DFT results

We ran LAK on FePtNi2 (C2/m) and found that its N(E) within ~0.2 eV of E_F is 0.878 states/eV per atom, its mean carrier speed at the Fermi energy is 2.838 10⁵ m/s, its spin polarization near the Fermi level is -71.10 % and its largest atomic spin magnetic moment is 3.316 Bohr magnetons.
We ran PBE+D3(BJ) on hexagonal MoSSe (#187) ((0001) plane strained biaxially by -0.75%) and found that its unit-cell edge length a is 3.185 Å, its lattice constant c is 12.42 Å, its calculated density is 6.299 g/cc, its average distance from each atom to its closest neighbor is 2.459 Å, its minimum first-shell coordination distance d_min of S is 2.408 Å and its d_max from S to its first coordination shell is 2.408 Å.
We ran DFT-PBEsol on trigonal NiZnPb₂ (#164) and found that its DOS at the Fermi level is 0.392 states/eV per atom, its shear modulus (VRH average) is 28.02 GPa, its E_VRH is 74.04 GPa, its elastic tensor component C11 is 98.76 GPa, its elastic tensor component C12 is 50.77 GPa and its elastic tensor component C13 is 50.77 GPa.
When rhombohedral Cd₂Be₃S₄Te (#160) is calculated with PET-OMat-S (machine-learned potential), the elastic tensor component C44 is 24.91 GPa, the Poisson's ratio (Voigt–Reuss–Hill average) is 0.314, the longitudinal wave speed c_L in a polycrystal is 4.707 km s⁻¹, the v_t (polycrystal) is 2.450 km s⁻¹ and the Debye temperature from elastic wave velocities is 300.4 K.
When tetragonal Cr₂OSe (#115) (spin-polarized, FM) is calculated with DFT-PBE, the N(E) within ~0.4 eV of E_F is 0.458 states/eV per atom, the spin polarization near the Fermi level is 36.81 % and the largest atomic spin magnetic moment is 3.072 Bohr magnetons.
We ran DFT-PBEsol on a free-standing 2D crystal of Ta₃MoSe₈ (remark: doubtful: it includes the strain energy of another functional's geometry) and found that its formation energy is -0.72 eV/atom.
When AlNO4 (P3121) is calculated with MACE-MPA-0+D3(BJ) (machine-learned potential), the formation energy is -1.16 eV/atom.
We ran MACE-MPA-0 (machine-learned potential) on TiNbO4 (Pca21) (-1.2% biaxial strain in the (100) plane) and found that its elastic strain energy is 2.182 meV per atom and its average in-plane stress (tensile positive) is -2.446 GPa.
We ran DFT-PBEsol on tetragonal Sc₂TaVO₈ (#82) and found that its V/N is 10.5 Å3/atom.
We ran DFT-HSE06 on rhombohedral CdCl₂ (#166) and found that its calculated direct band gap is 4.797 eV. When CdCl2 (R-3m) is measured, the band gap is 6.4 eV (single crystal, near-normal-incidence reflectance).
We ran rev-vdW-DF2 on trigonal SnMoSeTe₃ (#156) and found that its V/N is 27.2 Å3/atom.
When tetragonal TaNbRu₂ (#123) ((001) plane strained biaxially by -2.4%) is calculated with DFT-PBE, the frequency of the lowest Γ-point optical mode (negative values denote imaginary frequencies) is 99.59 cm^-1.
We ran DFT (LDA) on cubic Laves phase HfCo₂ (remark: doubtful: the average over energy may be far from the value at the Fermi level itself, and can even change the other way) and found that its N(E) within ~0.2 eV of E_F is 1.452 states/eV per atom.
When trigonal BaCd₂Sb₂ (#164) is calculated with DFT-PBE (remark: doubtful), the N(E) within ~0.2 eV of E_F is 0.045 states/eV per atom.
When monoclinic WTi₂SnS₈ (#12) (uniaxially strained by -1% along [001]) is calculated with vdW-DF-cx, the N(E) within ~0.4 eV of E_F is 0.385 states/eV per atom.
We ran Stillinger-Weber (force field) on trigonal CdZnSSe (#156) and found that its V/N is 23.6 Å3/atom.
When face-centered cubic Hf is calculated with DFT-r2SCAN, the N(E) within ~0.2 eV of E_F is 1.354 states/eV per atom, the mean carrier speed at the Fermi energy is 4.544 10⁵ m/s, the shear modulus (VRH average) is 48.32 GPa, the E_VRH is 125.5 GPa, the elastic tensor component C11 is 139.8 GPa and the elastic tensor component C12 is 85.67 GPa. When Hf (P63/mmc) is measured, the shear modulus is 54.7 GPa (298 K, ultrasonic interferometry). When Hf (hcp, P63/mmc) is measured, the Young's modulus is 138 GPa.
When Pd2PtCo3O6 (C2/m) is calculated with DFT-PBEsol, the unit-cell edge length a is 11.88 Å, the lattice parameter b is 2.808 Å, the lattice constant c is 8.777 Å, the calculated density is 9.341 g/cc, the average distance from each atom to its closest neighbor is 1.909 Å and the cell angle beta (conventional cell) is 124.3 deg.
When hexagonal ZrReS₂Te₂ (#187) is calculated with DFT (LDA), the N(E) within ~0.2 eV of E_F is 0.851 states/eV per atom and the largest atomic spin magnetic moment is 0.000 Bohr magnetons.
We ran WC on SnSiO4 (P-3m1) and found that its V/N is 22.6 Å3/atom.
We ran DFT-PBEsol on rhombohedral Cd₄ZnO₅ (#166) (remark: doubtful) and found that its N(E) within ~0.2 eV of E_F is 0.032 states/eV per atom.
When cubic perovskite KZnF₃ (uniaxially strained by -2.25% along [001]) is calculated with DFT-r2SCAN, the electron band mass is 0.46 mₑ.
When orthorhombic MgSiO₃ (#44) is calculated with DFT-HSE06, the calculated direct band gap is 6.613 eV. In experiments on MgSiO3 (enstatite, Pbca), the band gap is 8.8 eV (300 K, normal-incidence specular reflectance).
We ran DFT-PBE on tetragonal NaBiZr₂O₆ (#123) (remark: doubtful) and found that its directionally averaged hole effective mass (harmonic mean) is 1.690 mₑ.
When monoclinic InGa₂Al₂As₅ (#8) (under biaxial strain of +2% in the (001) plane, other dimensions fixed) is calculated with r²SCAN+D3(BJ), the electron band mass is 0.07 mₑ.
We ran DFT-PBE on wurtzite ZnS (P63mc) and found that its calculated E_gap is 2.03 eV. Experimentally, it has a band gap of 3.91 eV (2H, 2 K, gap at Gamma).
When hexagonal SiC (#187) is calculated with r²SCAN+D3(BJ), the V/N is 8.9 Å3/atom. As measured, SiC (R3m) has a volume of 10.33 Å³/atom (diffraction).
We ran DFT-PBEsol on trigonal LiSbSe₂ (#156) (remark: doubtful) and found that its electron band mass is 0.11 mₑ.
We ran DFT-PBE on orthorhombic HfCrW (#74) and found that its formation energy is -0.12 eV/atom.
We ran PET-OMat-S (machine-learned potential) on Ruddlesden-Popper Sr2TiO4 (I4/mmm) and found that its V/N is 13.9 Å3/atom. Experimentally, it has a volume of 13.58 Å³/atom (diffraction).
When rhombohedral Cs₂In₂Br₃F₃ (#160) ((0001) plane strained biaxially by +1.2%) is calculated with DFT-PBE, the calculated E_gap is 2.44 eV.
When orthorhombic HFeSe₂ (#63) is calculated with DFT-PBEsol, the unit-cell edge length a is 3.499 Å, the lattice parameter b is 15.75 Å, the lattice constant c is 4.628 Å, the calculated density is 5.593 g/cc and the average distance from each atom to its closest neighbor is 2.048 Å.